Computed values

Calculations on CuRh [P4/nmm, #129] with DFT-HSE06 (remark: doubtful: the k-mesh, or the interpolation on it, may be too coarse) yield a density of states N(E) averaged over approximately EF ± 0.2 eV of 0.469 states/eV per atom and an average electron speed at the Fermi level of 5.834 10⁵ m/s.
Calculations on AsCu3Se4 [I-42m, #121] ([110]–[001] shear strain: +3%) with r²SCAN+D4 yield a density of states N(E) averaged over approximately EF ± 0.2 eV of 0.247 states/eV per atom, an elastic strain energy of 2.196 meV atom⁻¹ and a shear stress τ of 1.105 GPa.
Calculations on Ag2CuAsTe4 [I-4] (-1% biaxial strain in the (110) plane) with DFT (LDA) yield a density of states N(E) averaged over approximately EF ± 0.2 eV of 0.351 states/eV per atom, an elastic strain energy of 1.194 meV atom⁻¹ and an average of the two in-plane principal stresses (tension taken as positive) of -0.710 GPa.
With DFT-r2SCAN, we obtain for C2GeSi [P3m1, #156] a density of states N(E) averaged over approximately EF ± 0.2 eV of 0.183 states/eV per atom.
With DFT-HSE06, we obtain for InMg2Sr [F-43m, #216] (remark: doubtful) a density of states N(E) averaged over approximately EF ± 0.2 eV of 0.406 states/eV per atom and an average electron speed at the Fermi level of 7.443 10⁵ m/s.
With DFT (LDA), we obtain for C11b AlCr2 a density of states N(E) averaged over approximately EF ± 0.2 eV of 0.831 states/eV per atom and an average electron speed at the Fermi level of 2.797 10⁵ m/s.
Calculations on cobalt metal [R-3m, #166] with r²SCAN+SOC yield a density of states N(E) averaged over approximately EF ± 0.2 eV of 0.815 states/eV per atom, a maximum site-projected spin moment of 1.843 μB and a maximum absolute local orbital moment of 0.076 μB. Experimentally, Co (P63/mmc) has an ordered moment of 1.71 μB (powder, for Co).
With MS2, we obtain for AgNiYZn [R3m, #160] a density of states N(E) averaged over approximately EF ± 0.2 eV of 0.586 states/eV per atom and an average electron speed at the Fermi level of 5.051 10⁵ m/s.